Calculated properties

According to DFT (PBEsol), MoIr$_{2}$Cu (space group #123) has a resistivity times mean free path, ρλ (mean over directions) of 5.552 10⁻¹⁶ Ω m², a resistivity times mean free path, ρλ (in the basal plane) of 4.966 10⁻¹⁶ Ω m², a resistivity times mean free path, ρλ (along c) of 7.267 10⁻¹⁶ Ω m², a Poisson's ratio (Hill average) of 0.296, a longitudinal speed of sound in a polycrystal of 5.318 km/s and a transverse speed of sound in a polycrystal of 2.860 km/s. At the r2SCAN meta-GGA level, K$_{2}$NaLiSSe (space group #25) (+0.5% (100) biaxial strain) shows a lowest optical phonon at the zone centre (negative if imaginary) of 76.30 cm⁻¹, a mean electronic relative permittivity of 3.456 and a long-wavelength refractive index (mean over directions) of 1.859. According to rMS-RPBEl, ScCoFeGe2 (space group I-4m2) (-1.5% biaxial strain in the (001) plane) has a density of states within about 0.2 eV of the Fermi level of 0.549 states/eV per atom, an energy relative to the unstrained cell of 5.224 meV/atom and a mean in-plane stress, positive in tension of -3.501 GPa. At the HSE06 hybrid DFT level, lithium hexafluorosilicate (space group #162) (using the Li$_{2}$TiF$_{6}$ cell parameters) shows a computed smallest direct gap of 10.52 eV. According to DFT (PBEsol), Zr$_{6}$ZnP$_{2}$ (space group #189) has a formation energy of -0.81 eV per atom. At the DFT (PBEsol) level, Sb$_{3}$GaN$_{2}$As$_{2}$ (space group #35) shows a density of states within about 0.2 eV of the Fermi level of 0.270 states/eV per atom. At the HSE06+D3(BJ) level, Hf$_{2}$SnS$_{2}$Se$_{4}$ (space group #156) shows a mean electron effective mass of 0.41 electron masses. At the HSE06 hybrid DFT level, alpha-VIr (space group #65) (uniaxial [100] strain of -0.5%) shows a computed band gap of 0.00 eV. According to DFT (PBEsol), SrAu$_{2}$P (space group #119) has a formation energy of -0.67 eV per atom. At the HSE06+D3(BJ) level, ZrTiSnS$_{6}$ (space group #156) (uniaxial [11$\bar{2}$0] strain of +1%) shows a computed band gap of 1.04 eV. According to r2SCAN meta-GGA, HfSe2 (space group P21/c) has a lattice constant a of 6.390 Å, a lattice constant b of 6.682 Å, a lattice constant c of 6.633 Å, a density of 7.987 g/cm³, a mean distance to the nearest neighbour of 2.663 Å and a β of the conventional cell of 98.91 °. Experimentally, HfSe2 (P-3m1) has a density of 7.46 g/cm³. According to DFT-LDA, Mg2Hg2ZnS5 (space group R3m) has a computed smallest direct gap of 0.403 eV. At the DFT (PBEsol) level, ZnBe$_{4}$SSe$_{4}$ (space group #119) shows a mean electron effective mass of 0.42 electron masses. According to r2SCAN meta-GGA, MgHg$_{2}$Te$_{3}$ (space group #36) has a computed smallest direct gap of 0.719 eV. At the optB88-vdW level, NaMgTlF$_{4}$ (space group #107) shows a computed band gap of 3.85 eV. At the DFT-LDA level, Zr$_{2}$AgGa (space group #25) shows a formation energy of -0.35 eV per atom. According to PBEsol+D3(BJ), Bi2Se2Te (space group Immm) has a volume of 30.0 Å³ per atom. Experiment gives Bi2Se2Te (R-3m) a volume of 29.43 Å³/atom (diffraction). According to RPA@r2SCAN, NaBaSb (space group #216) has a formation energy of -0.94 eV per atom. At the SevenNet-l3i5+D3(BJ) (machine-learned potential) level, Al3B3As4Sb2 (space group P3m1) (-0.75% biaxial strain in the (0001) plane) shows an energy relative to the unstrained cell of 0.777 meV/atom and a mean in-plane stress, positive in tension of -0.863 GPa. According to WC, SrAu$_{2}$Zn$_{2}$ (space group #139) has a density of states within about 0.2 eV of the Fermi level of 0.419 states/eV per atom. At the r2SCAN meta-GGA level, YPtP (space group #187) shows a formation energy of -1.53 eV per atom. According to PET-OMat-S+D3(BJ) (machine-learned potential), full-Heusler Ba$_{2}$AuSb (+3% (001) biaxial strain) has a volume of 35.9 Å³ per atom. At the DFT (PBEsol) level, AlN (space group R3m) (at 2.5 GPa) (remark: without LO-TO splitting) shows a highest zone-center phonon frequency of 855 cm⁻¹. In experiments on AlN (F-43m), the highest zone-centre phonon is 646 cm⁻¹ (film, infrared spectroscopic ellipsometry). According to r2SCAN meta-GGA, Co$_{3}$Si (space group #221) (-0.75% (111) biaxial strain) has a lattice constant a of 3.504 Å, a density of 7.910 g/cm³, a mean distance to the nearest neighbour of 2.468 Å, a shortest distance from Co to its first shell of neighbours of 2.468 Å, a longest distance from Co to its first shell of neighbours of 2.487 Å and a strain normal to the (111) plane of 0.361 %.